TaWRh4Ni2 (P1); GAM; density of states within about 0.4 eV of the Fermi energy 0.693 states/eV per atom
KPbBr3 (Pnma); SCAN; hole conductivity effective mass (directional harmonic mean) 1.849 m_e
YSn3N4 (P6_3/mmc); DFT-PBEsol; formation enthalpy -0.15 eV/atom
La4AgAuPb4 (Cm); PET-OMAD-S (machine-learned potential); bulk modulus B0 57 GPa
GeI4 (C2/c); rev-vdW-DF2; electron effective mass 1.35 m_e
WIrCu4 (F-43m); DFT-PBEsol; bulk modulus B0 253 GPa
GaAsO4 (C2/m); CHGNet 0.3.0+D3(BJ) (machine-learned potential) (remark: doubtful: it relaxed to a cell whose proportions differ from the given one's by over 8%); cell volume per atom 11.4 Å³/atom [expt.: GaAsO4 (P3121): volume 13.61 Å³/atom (173 K, diffraction)]
Mg3HfRh8 (P3m1); r2SCAN+rVV10+SOC; density of states within about 0.4 eV of the Fermi energy 0.671 states/eV per atom
CuTeAsSe (R3m); PET-MAD-S 1.6 (machine-learned potential); c11 64.46 GPa; c12 67.98 GPa; c13 23.14 GPa; c33 58.86 GPa; c44 9.98 GPa
AgBiTe (C2/c); DFT-HSE06; calculated Eg 0.44 eV
IrTi4Al5 (P4/mmm); DFT-PBEsol; softest optical mode frequency at q = 0 (negative if unstable) 70.47 cm^-1
GePb5C5Sn (Pmm2); DFT-r2SCAN (remark: doubtful); index of refraction at 589 nm 3.308
SrCaF4 (P4/mmm), -3% biaxial strain in the (001) plane; DFT-PBEsol; electron effective mass 0.59 m_e
Zr2TiPd2Ni2As4 (Pm); DFT-r2SCAN; cell volume per atom 16.6 Å³/atom
Ge2PN3 (P2_1); DFT-r2SCAN; unit-cell parameter a 4.577 Å; lattice parameter b 5.903 Å; cell parameter along the c axis 5.426 Å; D_calc 4.944 g/cm3; average nearest-neighbor distance ⟨dNN⟩ 1.667 Å; cell angle beta (conventional cell) 90.48 degrees
K2NiCl4 (I4/mmm); AM05 (remark: doubtful); formation enthalpy -1.41 eV/atom